DFT (PBEsol) gives rhombohedral intermetallic Mn₂Fe₃Pt₃ in R-3m (lattice fixed to that of Mn₂Fe₃Co₃) a net magnetic moment of 0.22 μB per atom.
DFT (PBEsol) predicts that cubic intermetallic MnFe₁₅ in Pm-3m has a net magnetic moment of 2.03 μB per atom.
DFT (PBEsol) gives Co3PdNi4 in C2/m (-1% biaxial strain in the (100) plane) a net magnetic moment of 0.99 μB per atom.
MS2 predicts that cubic strontium cobalt tungsten oxide Sr₂CoWO₆ in Fm-3m (remark: doubtful: the run may have ended in a false, metastable or unconverged electronic or spin state) has a net magnetic moment of 0.10 μB per atom.
DFT (LDA) predicts that trigonal sodium barium vanadium fluoride NaBaVF₆ in P312 (-1% (0001) biaxial strain) has a net magnetic moment of 0.22 μB per atom.
OFR2 gives MnRu5Al4 in P4/mmm a net magnetic moment of 0.22 μB per atom.
OFR2 predicts that tetragonal intermetallic ZrPt₅Co₂ in I4/mmm (in the ferromagnetic phase) has a net magnetic moment of 0.57 μB per atom.
DFT (PBEsol) predicts that tetragonal intermetallic Co₄IrAl₅ in P4/mmm (remark: doubtful) has a net magnetic moment of 0.01 μB per atom.
DFT (LDA) predicts that monoclinic iron tin fluoride Fe₇Sn₇F₃₄ in C2/m (remark: not the ground state) has a net magnetic moment of 0.71 μB per atom.
WC predicts that tetragonal CoRh₂Sb has a net magnetic moment of 0.51 μB per atom. Experimentally, it has a saturation moment per atom of 0.65 μB (tetragonal D0_22 Heusler, single crystal, 2 K, magnetometry).
r²SCAN+rVV10 predicts that rhombohedral manganese tungsten oxide Mn₃WO₆ in R-3 (remark: not the ground state) has a net magnetic moment of 1.50 μB per atom.
DFT (LDA) predicts that orthorhombic CoCaOS in Cmc2₁ has a net magnetic moment of 0.00 μB per atom.
hybrid DFT (HSE06) predicts that tetragonal Fe₂Ba₂OSe₂Br₂ in I4/mmm has a net magnetic moment of 0.89 μB per atom.
rVV10 predicts that monoclinic C₈H₅NiS₅ in P2₁ (at 3 GPa) has a net magnetic moment of 0.05 μB per atom.
hybrid DFT (HSE06) gives trigonal cobalt palladium germanide Co₃Pd₂Ge₃ in P3m1 a net magnetic moment of 0.62 μB per atom.
DFT (PBEsol) predicts that orthorhombic lanthanum iron aluminum oxide La₃FeAl₂O₉ in Cmmm (+1.6% strain applied along the [010] axis) has a net magnetic moment of 0.08 μB per atom.